Calculated properties

| compound | symmetry | case | functional | volume [Å³ per atom] | experimental value |
|---|---|---|---|---|---|
| zinc oxide | - | at 20 gigapascals | PBEsol | 10.6 | ZnO (P63mc) at ambient pressure: volume = 11.90 Å³/atom (293 K, diffraction) |
| Ba2InSbSe5 | Cmc2_1, No. 36 | - | PBEsol | 29.2 | volume = 29.56 Å³/atom (153 K, diffraction) |
| ordered Sn0.5Ge0.5O2 | Cmmm, No. 65 | uniaxial strain ε = +3% along [001] | PBEsol | 10.9 | - |
| Ga6AlSb7 | R3, No. 146 | - | SevenNet-l3i5 (machine-learned potential) | 29.6 | - |
| wolframite nickel tungstate | - | uniaxial strain ε = +0.75% along [001] | PBEsol | 10.4 | unstrained NiWO4 (P2/c): volume = 10.65 Å³/atom (diffraction) |
| ordered Ta1.5Nb1.5C2 | P3m1, No. 156 | - | PBEsol | 13.0 | - |
| P2TaOsO8 | I-4, No. 82 | - | PBE | 10.2 | - |
| Ta3Ge5 | P4/mmm, No. 123 | - | PET-OMAD-S (machine-learned potential) | 16.5 | - |